Calculated properties

We ran optB88-vdW on RuAl2 (Cmcm) and found that its volume is 14 Å3/atom.

In the lab, P (Cmce) at ambient pressure shows a volume of 19.03 Å³/atom (293 K, diffraction). We ran r2SCAN+D3(BJ) on P (Pm-3m) (at 5 GPa) and found that its volume is 14 Å3/atom.

We ran HSE06 on SrAg<sub>2</sub>SeTe (P3m1) (+1.5% biaxial strain in the (10-10) plane) and found that its volume is 28 Å3/atom.

We ran PET-MAD-S 1.6+D3(BJ) (machine-learned potential) on PbHg<sub>2</sub>ZnTe<sub>4</sub> (P-4m2) and found that its volume is 36 Å3/atom.

We ran PBEsol on Ti<sub>6</sub>NbAl<sub>5</sub> (P2/m) and found that its volume is 16 Å3/atom.

Experimentally, C16H4Cl4N4 (P-1) at ambient pressure has a volume of 12.89 Å³/atom (296 K, diffraction). We ran r2SCAN+D3(BJ) on C<sub>16</sub>H<sub>4</sub>Cl<sub>4</sub>N<sub>4</sub> (P-1) (at 4 GPa) and found that its volume is 11 Å3/atom.

We ran PBEsol on NaAl2TaO6 (R-3) and found that its volume is 11 Å3/atom.

We ran SevenNet-l3i5 (machine-learned potential) on Fe<sub>3</sub>Co<sub>3</sub>Ni (I4mm) (-2.4% biaxial strain in the (110) plane) (remark: doubtful: it relaxed to a cell whose proportions differ from the given one's by over 8%) and found that its volume is 11 Å3/atom.

We ran LDA on Sr2Rh2GeSi (P4mm) (-3% biaxial strain in the (001) plane) (remark: doubtful: it relaxed to a cell whose proportions differ from the given one's by over 8%) and found that its volume is 22 Å3/atom.

When ordered AlAs<sub>0.25</sub>Sb<sub>0.75</sub> (Fmm2) is calculated with PBEsol, the volume is 28 Å3/atom.

When ordered Mg<sub>0.25</sub>Cd<sub>0.25</sub>Zn<sub>0.5</sub>O (R3m) is calculated with PBEsol, the volume is 13 Å3/atom.

We ran SCAN on ordered InGaS<sub>2.5</sub>Se<sub>0.5</sub> (C2) and found that its volume is 21 Å3/atom.

We ran PET-MAD-S 1.6 (machine-learned potential) on MgSc4Al5 (P4/mmm) (+1.5% biaxial strain in the (001) plane) and found that its volume is 19 Å3/atom.

When C6H6IP (P21/m) (-2.4% uniaxial strain along [010]) is calculated with r2SCAN+D3(BJ), the volume is 13 Å3/atom.

We ran r2SCAN on Hf<sub>4</sub>MoIr<sub>3</sub> (I4/mmm) and found that its volume is 17 Å3/atom.

When Au3Cu4Si (P4/mmm) (at 6 GPa) is calculated with r2SCAN, the volume is 14 Å3/atom.